Compound, Space group, Case, experimental value, Theory, Remark, Result
cubic CrNa₃O₃, P2₁3, -, -, PBE+U, -, length of lattice vector a 7.867 Å
rhombohedral Bi₂Pd₄ZrCa, R3̄m, +0.5% biaxial strain parallel to (0001), -, DFT-PBEsol, -, length of lattice vector a 4.792 Å; unit cell dimension c 23.87 Å; calculated density 10.23 g/cm^3; ⟨dNN⟩ 2.781 Å; distance from bismuth to the closest atom in its first coordination shell 2.801 Å; maximum first-shell Bi–neighbour separation r_max 3.459 Å
Zr2NO, R-3m, at 2.5 GPa, -, DFT-PBEsol, -, length of lattice vector a 3.206 Å; unit cell dimension c 15.78 Å; calculated density 7.536 g/cm^3; ⟨dNN⟩ 2.247 Å; distance from oxygen to the closest atom in its first coordination shell 2.322 Å; maximum first-shell O–neighbour separation r_max 2.322 Å
monoclinic SiGe₅N₈, Pm, uniaxial strain ∥ [001]: +0.75%, -, DFT-PBEsol, -, length of lattice vector a 7.967 Å; lattice parameter b 3.052 Å; unit cell dimension c 8.048 Å; calculated density 4.941 g/cm^3; ⟨dNN⟩ 1.809 Å; distance from germanium to the closest atom in its first coordination shell 1.824 Å
bcc Ni, -, -, "Ni (Fm-3m): density = 8.9 g/cm³ (fibre); Ni (Im-3m): a = 2.82 Å (film, 3.5 nm, grazing-angle XRD)", DFT-PBEsol, -, length of lattice vector a 2.754 Å; calculated density 9.329 g/cm^3; ⟨dNN⟩ 2.385 Å; minimum distance from Ni to any other atom 2.385 Å
orthorhombic Co₂RuSi₆, Immm, -, -, DFT-PBEsol, -, length of lattice vector a 3.781 Å; lattice parameter b 5.585 Å; unit cell dimension c 11.29 Å; calculated density 5.397 g/cm^3; ⟨dNN⟩ 2.320 Å
orthorhombic NbBiBa₂O₆, Amm2, -, -, DFT-r2SCAN, -, length of lattice vector a 8.287 Å; lattice parameter b 6.340 Å; unit cell dimension c 6.442 Å; calculated density 6.599 g/cm^3; ⟨dNN⟩ 2.146 Å
hexagonal Co₆HfGe₄Si₂, P6̄m2, -, -, DFT-r2SCAN, -, length of lattice vector a 4.960 Å; unit cell dimension c 7.582 Å; calculated density 9.033 g/cm^3; ⟨dNN⟩ 2.390 Å
trigonal TaTi₂HfN₄, P3m1, -, -, DFT-PBE, -, length of lattice vector a 3.010 Å; unit cell dimension c 21.29 Å; calculated density 10.16 g/cm^3; ⟨dNN⟩ 2.175 Å; distance from hafnium to the closest atom in its first coordination shell 2.204 Å; maximum first-shell Hf–neighbour separation r_max 2.264 Å
rhombohedral BiScO₃, R3c, -, -, DFT-PBE, -, length of lattice vector a 5.781 Å; unit cell dimension c 14.61 Å; calculated density 7.116 g/cm^3; ⟨dNN⟩ 2.111 Å
IrCo3Si4, R3, +1% uniaxial strain along [0001], -, DFT-PBE, -, length of lattice vector a 6.384 Å; unit cell dimension c 7.941 Å; calculated density 8.556 g/cm^3; ⟨dNN⟩ 2.349 Å; distance from cobalt to the closest atom in its first coordination shell 2.330 Å; maximum first-shell Co–neighbour separation r_max 2.834 Å
tetragonal AlRuLa₂O₆, I4/m, +1% biaxial strain parallel to (001), -, DFT-PBEsol, -, length of lattice vector a 5.471 Å; unit cell dimension c 7.755 Å; calculated density 7.179 g/cm^3; ⟨dNN⟩ 2.020 Å; distance from aluminum to the closest atom in its first coordination shell 1.873 Å; maximum first-shell Al–neighbour separation r_max 1.905 Å
monoclinic Ga₂In₄P₃Sb₃, Cm, -, -, DFT-PBEsol, -, length of lattice vector a 14.08 Å; lattice parameter b 4.278 Å; unit cell dimension c 12.16 Å; calculated density 5.285 g/cm^3; ⟨dNN⟩ 2.531 Å; angle between the a and c axes of the conventional cell 114.9 deg
trigonal MoWSe₂Te₂, P3m1, -, -, PBE+D3(BJ), -, length of lattice vector a 3.387 Å; unit cell dimension c 13.25 Å; calculated density 8.741 g/cm^3; ⟨dNN⟩ 2.601 Å
cubic VSrO₃, -, +1% biaxial strain parallel to (111), unstrained VSrO3 (Pm-3m): a = 3.842 Å (diffraction), DFT-PBEsol, -, length of lattice vector a 3.828 Å; calculated density 5.522 g/cm^3; ⟨dNN⟩ 2.070 Å; distance from oxygen to the closest atom in its first coordination shell 1.914 Å; maximum first-shell O–neighbour separation r_max 1.914 Å; (111) out-of-plane strain -0.645 %
trigonal Ge₂SbGaTe₅, P3m1, +0.75% biaxial strain parallel to (0001), -, rev-vdW-DF2, -, length of lattice vector a 4.226 Å; unit cell dimension c 16.62 Å; calculated density 6.295 g/cm^3; ⟨dNN⟩ 2.936 Å; distance from gallium to the closest atom in its first coordination shell 2.794 Å; maximum first-shell Ga–neighbour separation r_max 3.097 Å
Ag2Cu3NiSn2, Pm, +3% uniaxial strain along [001], -, DFT-PBEsol, -, length of lattice vector a 4.900 Å; lattice parameter b 4.384 Å; unit cell dimension c 5.651 Å; calculated density 9.610 g/cm^3; ⟨dNN⟩ 2.655 Å; distance from silver to the closest atom in its first coordination shell 2.661 Å
rhombohedral VAuO₂, R3̄m, -, -, PBE+D3(BJ), -, length of lattice vector a 2.812 Å; calculated density 8.728 g/cm^3; ⟨dNN⟩ 2.151 Å; distance from oxygen to the closest atom in its first coordination shell 1.931 Å; maximum first-shell O–neighbour separation r_max 1.931 Å
monoclinic TiNb₂HfO₈, Pm, at 4 GPa, -, DFT-r2SCAN, -, length of lattice vector a 4.773 Å; lattice parameter b 3.025 Å; unit cell dimension c 9.526 Å; calculated density 6.523 g/cm^3; ⟨dNN⟩ 1.984 Å; distance from oxygen to the closest atom in its first coordination shell 1.938 Å
cubic WO₃, -, -, "a = 3.772 Å (powder); WO3 (monoclinic, P21/c): density = 7.2 g/cm³", DFT-r2SCAN, -, length of lattice vector a 3.808 Å; calculated density 6.973 g/cm^3; ⟨dNN⟩ 1.904 Å; distance from tungsten to the closest atom in its first coordination shell 1.904 Å; maximum first-shell W–neighbour separation r_max 1.904 Å
orthorhombic WSbBi, Pmn2₁, -, -, DFT-PBE, -, length of lattice vector a 3.350 Å; lattice parameter b 7.177 Å; unit cell dimension c 6.388 Å; calculated density 11.13 g/cm^3; ⟨dNN⟩ 2.739 Å
tetragonal Ni₆FeMn, P4/mmm, +2.4% biaxial strain parallel to (001), -, DFT-PBE, -, length of lattice vector a 5.147 Å; unit cell dimension c 3.465 Å; calculated density 8.374 g/cm^3; ⟨dNN⟩ 2.503 Å; distance from nickel to the closest atom in its first coordination shell 2.494 Å; maximum first-shell Ni–neighbour separation r_max 2.610 Å
orthorhombic VBaO₂S, Pmm2, FM state, -, DFT-PBEsol, -, length of lattice vector a 3.724 Å; lattice parameter b 4.488 Å; unit cell dimension c 5.070 Å; calculated density 4.944 g/cm^3; ⟨dNN⟩ 2.123 Å
monoclinic InAlNa₂Si₄O₁₂, C2, +2.4% biaxial strain parallel to (001), -, DFT-PBE, -, length of lattice vector a 10.04 Å; lattice parameter b 9.158 Å; unit cell dimension c 5.369 Å; calculated density 3.506 g/cm^3; ⟨dNN⟩ 1.750 Å; distance from silicon to the closest atom in its first coordination shell 1.605 Å
cubic Mo₃Ti, Pm3̄n, -, -, DFT-PBEsol, -, length of lattice vector a 4.988 Å; calculated density 8.985 g/cm^3; ⟨dNN⟩ 2.568 Å
AlB2N3, P3m1, -, -, rev-vdW-DF2, -, length of lattice vector a 2.621 Å; unit cell dimension c 17.66 Å; calculated density 2.864 g/cm^3; ⟨dNN⟩ 1.623 Å
alpha-Co, P6₃/mmc, +0.8% biaxial strain parallel to (0001), "unstrained Co (hcp, P63/mmc): a = 2.507, c = 4.069 Å (298 K); unstrained Co (hexagonal, P63/mmc): density = 8.9 g/cm³ (298 K)", DFT-PBEsol, -, length of lattice vector a 2.474 Å; unit cell dimension c 3.954 Å; calculated density 9.337 g/cm^3; ⟨dNN⟩ 2.439 Å; distance from cobalt to the closest atom in its first coordination shell 2.439 Å; maximum first-shell Co–neighbour separation r_max 2.474 Å
tetragonal WZrN₂, P4/mmm, at 4.5 GPa, -, DFT-PBEsol, -, length of lattice vector a 3.108 Å; unit cell dimension c 4.393 Å; calculated density 11.86 g/cm^3; ⟨dNN⟩ 2.197 Å; distance from tungsten to the closest atom in its first coordination shell 2.197 Å; maximum first-shell W–neighbour separation r_max 2.198 Å
rhombohedral Ta₄HfC₅, R3̄m, -, -, DFT-PBEsol, -, length of lattice vector a 3.162 Å; unit cell dimension c 38.69 Å; calculated density 14.31 g/cm^3; ⟨dNN⟩ 2.227 Å; distance from carbon to the closest atom in its first coordination shell 2.216 Å; maximum first-shell C–neighbour separation r_max 2.277 Å
Hf3TaC4, Pm-3m, -, -, DFT-PBEsol, -, length of lattice vector a 4.558 Å; calculated density 13.41 g/cm^3; ⟨dNN⟩ 2.279 Å
orthorhombic TaTi₂ZrSi₄, Pmmm, at 16 GPa, -, DFT-PBEsol, -, length of lattice vector a 3.554 Å; lattice parameter b 4.236 Å; unit cell dimension c 7.441 Å; calculated density 7.120 g/cm^3; ⟨dNN⟩ 2.541 Å; average nearest-neighbor distance at the 12-coordinate Zr site 2.760 Å
rhombohedral AlSb, R3̄m, at 2 GPa, -, DFT-r2SCAN, "doubtful: the k-mesh, or the interpolation on it, may be too coarse", length of lattice vector a 3.220 Å; unit cell dimension c 14.61 Å; ⟨dNN⟩ 3.064 Å; distance from antimony to the closest atom in its first coordination shell 3.064 Å; maximum first-shell Sb–neighbour separation r_max 3.220 Å